{"formula": "Co2Fe3Ni", "sg": "Cmmm", "case": "-0.75% (010) biaxial strain", "xc": "MACE-MPA-0 (machine-learned potential)", "atomic volume [Å^3/atom]": 11.6}
{"formula": "PdPtSn8", "sg": "C222", "case": "+3% strain applied along the [100] axis", "xc": "PET-MAD-S 1.6 (machine-learned potential)", "atomic volume [Å^3/atom]": 24.4}
{"formula": "Nb3W3Co6Pt", "sg": "Cm", "xc": "PET-OMat-S (machine-learned potential)", "atomic volume [Å^3/atom]": 13.7}
{"formula": "β-bismuth(I) iodide", "xc": "r²SCAN+D3(BJ)", "atomic volume [Å^3/atom]": 40.9, "measured": "volume = 39.78 Å³/atom (diffraction)"}